First-principles data

VTa2Mo (P4/mmm)
functional: PET-MAD-S 1.6 (machine-learned potential)
ΔHf: -0.13 eV atom⁻¹

W3In (Pm-3n)
functional: DFT (r2SCAN)
average volume per atom: 16.6 A^3/atom

Ga4PAsSb2 (P-4m2)
functional: hybrid DFT (HSE06)
calculated minimum direct energy gap: 0.726 eV
directional harmonic mean hole mass ⟨1/mh*⟩⁻¹: 0.117 m₀

InSc3SeTe5 (R3m)
functional: r2SCAN+D3(BJ)
average volume per atom: 29.3 A^3/atom

BaZn4Ge2Si (P4/mmm)
functional: hybrid DFT (HSE06)
remark: doubtful: it includes the strain energy of another functional's geometry
ΔHf: -0.22 eV atom⁻¹

Al5PAs2Sb2 (Imm2)
functional: r2SCANh
calculated VBM–CBM gap: 1.74 eV

francium cesium rubidium hydride (Fr2Cs3RbH6) (Cm)
functional: DFT (r2SCAN)
minimum optical phonon frequency ω_min at the Γ point (imaginary modes negative): 27.28 cm-1
mean high-frequency relative permittivity: 2.944
orientationally averaged refractive index in the long-wavelength limit: 1.716

ruthenium silicide (Ru2Si) (Fm-3m), at a pressure of 4 GPa
functional: DFT-PBEsol
average volume per atom: 14.2 A^3/atom

chlorine (P21/c)
functional: optB88-vdW
remark: without LO-TO splitting
highest optical phonon frequency at Γ: 416 cm-1
measured: Cl (Cmce): highest zone-centre phonon = 540 cm⁻¹ (15 K, Raman spectroscopy)

Sc2RhNi intermetallic (P4/mmm)
functional: PET-OMat-S (machine-learned potential)
minimum optical phonon frequency ω_min at the Γ point (imaginary modes negative): 124.3 cm-1

indium aluminum phosphide (InAl4P5) (R3m)
functional: hybrid DFT (HSE06)
calculated minimum direct energy gap: 2.818 eV
directional harmonic mean hole mass ⟨1/mh*⟩⁻¹: 0.374 m₀

cesium thallium indium bromide (CsTlIn2Br4) (P2/m)
functional: DFT (r2SCAN)
remark: doubtful
directional harmonic mean hole mass ⟨1/mh*⟩⁻¹: 1.290 m₀

cesium copper carbide (CsCuC2) (P4/mmm)
functional: DFT (LDA)
minimum optical phonon frequency ω_min at the Γ point (imaginary modes negative): 20.99 cm-1

gadolinium gallium oxide (Gd3GaO) (Pm-3m)
functional: DFT-PBEsol
remark: not the ground state
minimum optical phonon frequency ω_min at the Γ point (imaginary modes negative): 96.42 cm-1

rhombohedral lanthanum orthoferrite
functional: PBEsol+SOC
magnetic moment: 0.73 μB/atom
measured: LaFeO3 (orthorhombic perovskite, Pnma): saturation moment per atom = 0.0088 μB (single crystal, in a saturating field, weak ferromagnetic moment of canted antiferromagnet)

lutetium gold copper germanide (Lu2AuCuGe2) (P3m1)
functional: DFT (r2SCAN)
average volume per atom: 18.8 A^3/atom

Cu2CdSiSTeSe2 (Cm)
functional: DFT-PBEsol
CBM effective mass: 0.08 m₀

TiPt2In intermetallic (Fm-3m)
functional: DFT (LDA)
density of states N(E) averaged over approximately EF ± 0.2 eV: 0.793 states/eV per atom
⟨vF⟩: 3.862 10⁵ m/s
second-order elastic constant C11: 189.5 GPa
second-order elastic constant C12: 213.1 GPa
second-order elastic constant C44: 53.25 GPa

Rb4H4TeSSe2 (Cm)
functional: DFT (r2SCAN)
remark: without LO-TO splitting
highest optical phonon frequency at Γ: 2643 cm-1

LaY5Al4 intermetallic (P4/mmm)
functional: PET-OMat-S (machine-learned potential)
average volume per atom: 25.8 A^3/atom

Sc2GaN3 (C2/m)
functional: DFT-PBEsol
calculated VBM–CBM gap: 0.52 eV

cesium nickel hydride (CsNiH) (Cmcm)
functional: hybrid DFT (HSE06)
minimum optical phonon frequency ω_min at the Γ point (imaginary modes negative): 33.41 cm-1

PbSi3Ge4 (R3m), (0001) plane strained biaxially by -2.25%, remaining dimensions unchanged
functional: DFT (r2SCAN)
minimum optical phonon frequency ω_min at the Γ point (imaginary modes negative): 31.63 cm-1

Sr2H2O2ClBr (P3m1)
functional: hybrid DFT (HSE06)
length of lattice vector a: 4.178 Å
lattice parameter c: 10.35 Å
ρ_calc: 3.445 g/cm^3
average nearest-neighbor distance ⟨dNN⟩: 1.830 Å